Calculated properties

DFT-r2SCAN predicts that Na2HgBi (P4/mmm) has an atomic volume of 26.1 Å3/atom.

DFT-r2SCAN predicts that CaBa<sub>2</sub>BN<sub>3</sub> (No. 123) has an atomic volume of 19.0 Å3/atom.

DFT-r2SCAN gives NiMn(PO4)2 (C2/m) an atomic volume of 10.2 Å3/atom.

r2SCAN+rVV10 gives LiK<sub>2</sub>P (No. 194) an atomic volume of 26.9 Å3/atom.

DFT-PBE predicts that ScPt2Al (Cmcm) has an atomic volume of 16.3 Å3/atom.

r2SCAN+rVV10 gives cubic perovskite TaKO<sub>3</sub> an atomic volume of 12.6 Å3/atom. As measured, it has a volume of 12.69 Å³/atom (298 K, diffraction).

r2SCAN+rVV10 gives PtNa<sub>2</sub>As (No. 63) an atomic volume of 20.7 Å3/atom.

r2SCANh gives GaCuGeS<sub>4</sub> (No. 3) an atomic volume of 20.3 Å3/atom.

DFT-PBE predicts that ZnTe (P63/mmc) has an atomic volume of 30.6 Å3/atom. In the lab, ZnTe (F-43m) shows a volume of 28.08 Å³/atom (diffraction).

r2SCAN+rVV10 predicts that antifluorite Na<sub>2</sub>S has an atomic volume of 22.7 Å3/atom. Experimentally, Na2S (Fm-3m) has a volume of 23.39 Å³/atom (diffraction).

DFT-r2SCAN predicts that NaN<sub>2</sub> (No. 123) has an atomic volume of 12.6 Å3/atom.

DFT-PBE gives Fe2H (Pnnm) an atomic volume of 8.0 Å3/atom.

DFT-r2SCAN predicts that half-Heusler PdMgSb (No. 216) has an atomic volume of 20.8 Å3/atom.

DFT-HSE06 predicts that Sc<sub>2</sub>SrF<sub>8</sub> (No. 12) has an atomic volume of 11.7 Å3/atom.

DFT-r2SCAN predicts that Cs3IrO2 (P42/mnm) has an atomic volume of 29.3 Å3/atom.

DFT-PBE predicts that ZrCo3Si6 (Cmcm) (no spin) has an atomic volume of 13.6 Å3/atom.